Simulation summary

AgTeO3 in P21/m, Hg substituting for Ag (6-fold site), 1 in 8 by MACE-MPA-0 (machine-learned potential) => substitution energy 0.0 eV
L12 Ru3Nb (311) in #221, 3.5 Å thin film by GGA-PBEsol => DOS within ~0.2 eV of EF 1.600 states/eV per atom
OsBeSi in #107, N replacing Si (NSi), 1 of 9 replaced by r2SCAN meta-GGA => unit-cell parameter a 2.989 angstrom, lattice constant c 7.605 angstrom, average of the 10 shortest interatomic distances from the doping site 2.495 angstrom, change in cell volume per atom 0.018 %
ZnPt6La2 (0001) in #164, 6.1 Å thin film by BEEF-vdW => theoretical E_gap 0.0 eV
MgGa5 in C2/m, (110) surface, 3.7 Å film by GGA-PBEsol => surface energy σ 0.8 J m⁻²
Ni2CoVSi5 in #44 by HSE06 hybrid DFT => theoretical E_gap 0.0 eV
Ba4AsBr5 in #71 by r2SCAN+rVV10 => ΔEf -2.4 eV/atom
Pt3CoFe2 in #10 by SevenNet-0 (machine-learned potential) => ΔEf -0.1 eV/atom
Cr4N (010) in #43, 4.6 Å thin film by GGA-PBEsol (remark: doubtful) => mean nearest-neighbour distance 1.914 angstrom, vertical distance between the film's topmost and bottommost nuclei 3.881 angstrom, shortest nearest-neighbor distance 1.859 angstrom
In2La5As in #140, Sn replacing As (SnAs), 1 of 4 replaced by HSE06 hybrid DFT => substitution energy 0.7 eV
Ni4Rh (110) in #87, 11.9 Å thin film by r2SCAN meta-GGA => net spin moment 0.8 μB per atom
Ge5Si3C2 (100) in #44, 3.6 Å thin film by DFT-LDA => surface energy σ 1.1 J m⁻²
molybdenum trioxide in #52, neutral O vacancy (VO) (next to 1 Mo), in the oxygen-rich limit, using a cell of 32 atoms by HSE06 hybrid DFT (remark: doubtful: it includes the strain energy of another functional's geometry) => energy of formation 3.8 eV
triclinic iridium ditelluride, As replacing Te (AsTe) (site 3 of 5), 1 of 30 replaced by r2SCAN meta-GGA => unit-cell parameter a 3.978 angstrom, b 6.814 angstrom, lattice constant c 14.59 angstrom, average of the 3 shortest interatomic distances from the doping site 2.484 angstrom, change in cell volume per atom -0.682 %
Mn2K2RbF7 in #139, Ga replacing Mn (GaMn), 1 of 4 replaced by AM05 (remark: not the ground state) => total spin magnetic moment of the cell 14 Bohr magnetons, largest local spin magnetic moment μ_spin 4.553 Bohr magnetons
Zn3Cd3Se5Te in #8, neutral antisite Te on the Se sublattice (TeSe) (site 2 of 5), supercell size: 36 atoms, reference: pure elements by PET-OMat-S (machine-learned potential) => energy of formation 0.6 eV
Ag2GeS3 (010) in #14, 9.7 Å thin film by HSE06 hybrid DFT => theoretical lowest direct band-gap energy E_dir 2.635 eV [experimental value: bulk Ag2GeS3 (Cmc21): smallest direct gap = 2.13 eV (powder, UV-vis diffuse reflectance)]
Y8ON3 in #21 by SevenNet-0 (machine-learned potential) => ΔEf -1.4 eV/atom
Ca5Ag4Zn in P4/mmm by BEEF-vdW (remark: doubtful: it includes the strain energy of another functional's geometry) => ΔEf -0.3 eV/atom
Lu2Au2Sn in P42/mnm, (101) surface, 10.5 Å film by HSE06 hybrid DFT => vacuum work function 3.8 eV
In5Ag4 (100) in #12, 10.0 Å thin film by GGA-PBEsol => surface energy σ 0.6 J m⁻²
V2PtS6, Ti replacing vanadium (Ti_V) in a sheet, 1 of 6 replaced by vdW-DF2 => DOS within ~0.4 eV of EF 0.258 states/eV per atom
Pd2B (010) in #58, 10.2 Å thin film by GGA-PBEsol => surface energy σ 1.9 J m⁻²
Cu4In3GaO8 in P2/m, Cl substituting for O (site 3 of 4), 1 in 16 by r2SCAN meta-GGA => unit-cell parameter a 5.665 angstrom, b 3.267 angstrom, lattice constant c 11.61 angstrom, mean distance between the dopant and the closest atom 2.176 angstrom, change in cell volume per atom 3.559 %